Calculated properties

| Compound | Space group | Case | Theory | Remark | Volume [Å³/atom] | experimental value |
|---|---|---|---|---|---|---|
| BaAg$_2$SiS$_3$Se | Cm, no. 8 | - | MACE-MPA-0 (machine-learned potential) | - | 24.3 | - |
| Mg$_6$ZnGa$_2$ | P$\bar{6}$2m, no. 189 | - | DFT-LDA | - | 19.2 | - |
| MnNi$_6$ | C2/m, no. 12 | - | MEAM (force field) | - | 11.1 | - |
| Mo$_2$NiCuAl$_6$ | Amm2, no. 38 | - | PET-OMat-S (machine-learned potential) | - | 14.3 | - |
| ScCuS$_2$ | R$\bar{3}$m, no. 166 | - | DFT-LDA | - | 20.5 | ScCuS2 (P3m1): volume = 18.40 Å³/atom (diffraction) |
| KNa$_2$P | Pmmn, no. 59 | - | hybrid DFT (HSE06) | - | 28.0 | - |
| Rh$_4$Fe | R$\bar{3}$m, no. 166 | P = 8 GPa | DFT (PBEsol) | - | 12.8 | - |
| UIr2 | Fd-3m | - | mBEEF | doubtful | 16.7 | volume = 17.64 Å³/atom (diffraction) |
| Na3LaAs2 | P-3m1 | - | DFT (r2SCAN) | - | 23.9 | - |
| Hf$_3$NbRh$_{12}$ | Im$\bar{3}$m, no. 229 | P = 4 GPa | DFT (r2SCAN) | - | 14.6 | - |
| Pb$_2$Mg$_2$SSe$_3$ | P4mm, no. 99 | P = 3 GPa | SevenNet-l3i5 (machine-learned potential) | - | 23.8 | - |
| TaMo2W3Al2 | C2 | - | DFT (PBEsol) | - | 15.4 | - |
| GaBNAs | Cmm2, no. 35 | - | rev-vdW-DF2 | - | 17.9 | - |
| SnSiO$_4$ | P312, no. 149 | +3% biaxial strain parallel to (0001) | rigid-ion Morse (force field) | - | 21.1 | - |
| Li$_2$InBS$_4$ | Aem2, no. 39 | - | DFT (r2SCAN) | - | 18.9 | - |
| Mo$_4$Ag | I4/m, no. 87 | - | DFT (PBEsol) | - | 15.6 | - |